Simulation summary

* HfZr [No. 187], under biaxial strain of +3% in the (0001) plane: PET-MAD-S 1.6 (machine-learned potential) wavenumber of the lowest-lying optical phonon at the Brillouin zone centre (negative if imaginary) 94.60 1/cm
* NiAs-type STi, under biaxial strain of +2.25% in the (0001) plane: r2SCAN cell volume per atom 15 Å³ per atom [measured: unstrained STi (P63/mmc): volume 15.18 Å³/atom (diffraction)]
* NaTe2Yb [No. 166]: mBJ+SOC (remark: 4f levels left out) calculated bandgap 1.5 eV
* Ga4SSe2Te [No. 156], under biaxial strain of +3% in the (0001) plane: PBE+D3(BJ) energy relative to the unstrained structure 13.09 meV per atom, mean in-plane stress (negative in compression) 2.727 GPa
* SnGeSi2O8 [Immm]: HSE06@PBE calculated bandgap 4.4 eV
* NbVO4 [Cmmm], +2.25% uniaxial strain along [001]: PBEsol near-Fermi-level density of states (DOS, window half-width ≈ 0.2 eV) 0.651 states/eV per atom, DOS spin polarization near E_F 86.18 %, largest atomic spin magnetic moment 1.561 μ_B, energy relative to the unstrained structure 4.400 meV per atom, uniaxial tensile stress (negative in compression) 5.152 GPa
* AlInN4ScY [No. 8], -2.4% strain applied along the [001] axis: PET-MAD-S 1.6 (machine-learned potential) cell volume per atom 12 Å³ per atom
* cubic CaO3Ti, external pressure of 3 GPa: r²SCANh calculated bandgap 3.2 eV [measured: CaO3Ti (Pnma) at ambient pressure: band gap 3.51 eV (powder, 295 K, UV-vis)]
* BeCo [Pm-3m]: revTPSS net magnetization 0.2 Bohr magnetons per atom
* Sb2Te [P4/nmm]: PBEsol+D3(BJ) calculated bandgap 0.0 eV
* Li2NbO6V [No. 83]: SevenNet-l3i5 (machine-learned potential) elastic modulus C44 63.11 GPa
* Co3Cu [No. 166]: LDA (VWN) DOS spin polarization near E_F -67.27 %, largest atomic spin magnetic moment 1.671 μ_B
* Fe2Mn3Pt3 [No. 115]: PBE (remark: not the ground state) ΔH_f -0.1 eV/atom
* CPb4Si3 [No. 156]: PBE ΔH_f 0.8 eV/atom
* Cu2AgIn [F-43m]: vdW-DF-C09 wavenumber of the lowest-lying optical phonon at the Brillouin zone centre (negative if imaginary) 136.5 1/cm
* CSi5 [No. 187], under biaxial strain of +1% in the (0001) plane: r2SCAN near-Fermi-level density of states (DOS, window half-width ≈ 0.4 eV) 0.096 states/eV per atom, energy relative to the unstrained structure 2.401 meV per atom, mean in-plane stress (negative in compression) 2.329 GPa
* HfO8SiTiZr [No. 119], under biaxial strain of +0.8% in the (001) plane: PBE cell volume per atom 12 Å³ per atom
* GaInSeTe [No. 160], under biaxial strain of -3% in the (0001) plane: PBE+D3(BJ) a 3.938 Å, unit-cell edge length c 25.36 Å, density 5.723 g/cc, average nearest-neighbor distance 2.628 Å, shortest bond length from Se to its first coordination sphere 2.643 Å, maximum distance from Se to its first-shell neighbors 2.643 Å
* O3W [No. 221], -3% strain applied along the [001] axis: PBEsol cell volume per atom 13 Å³ per atom [measured: unstrained O3W (P21/c): volume 13.24 Å³/atom (diffraction)]
* GeSiP2O [Cc]: B3LYP calculated direct band gap 2.568 eV
* AlGa2N3 [No. 186], under biaxial strain of -2% in the (10-10) plane: HSE06@PBE calculated direct band gap 4.009 eV [measured: AlGa2N3 (alloy, P63mc): band gap 4.09 eV (film, photoluminescence peak)]
* hcp Cu [P63/mmc]: r2SCAN wavenumber of the lowest-lying optical phonon at the Brillouin zone centre (negative if imaginary) 114.6 1/cm
* HfO9Sr3Ti2 [No. 164]: MACE-MPA-0 (machine-learned potential) cell volume per atom 13 Å³ per atom
* O6Pb2TiZr [No. 25]: MACE-MPA-0 (machine-learned potential) (remark: without LO-TO splitting) highest Γ-point phonon frequency 739 1/cm
* Mo2S3Se [No. 31]: PBE+D3(BJ) a 3.179 Å, b-axis lattice constant 12.29 Å, unit-cell edge length c 5.501 Å, density 5.672 g/cc, average nearest-neighbor distance 2.419 Å, shortest bond length from Mo to its first coordination sphere 2.391 Å
* NbS4V, nanosheet, ε_xx = +2%, other strain components zero, x ∥ shortest lattice vector: WC net magnetization 0.3 Bohr magnetons per atom
* Sc2InN3 [P-3m1], +2% biaxial strain in the (10-10) plane, other dimensions held: PBEsol direction-averaged hole mass m_h (harmonic mean) 0.422 mₑ, energy relative to the unstrained structure 13.58 meV per atom, mean in-plane stress (negative in compression) 8.960 GPa
* Co6TaW [No. 123]: r2SCAN ΔH_f 0.0 eV/atom
* Li2SrTa2Se7 [I4/mmm], on the lattice of Li2SrTa2S7: r2SCAN calculated bandgap 0.0 eV
* Bi2InSbTe6, nanosheet: r²SCAN+D3(BJ) conduction-band effective mass 0.33 mₑ
* CuMg4O5 [No. 87]: PBE+D3(BJ) DOS at the Fermi level 0.559 states/eV per atom, largest atomic spin magnetic moment 0.438 μ_B
* theta-Al2O3, under biaxial strain of +0.8% in the (001) plane: PBEsol a 11.92 Å, b-axis lattice constant 2.946 Å, unit-cell edge length c 5.619 Å, density 3.538 g/cc, average nearest-neighbor distance 1.798 Å, shortest bond length from O to its first coordination sphere 1.764 Å [measured: Al2O3 (C2/m): a = 11.86, c = 5.63 Å (powder, X-ray diffraction, on the paper's own axes); unstrained Al2O3 (θ, monoclinic, C2/m): density 3.56 g/cm³]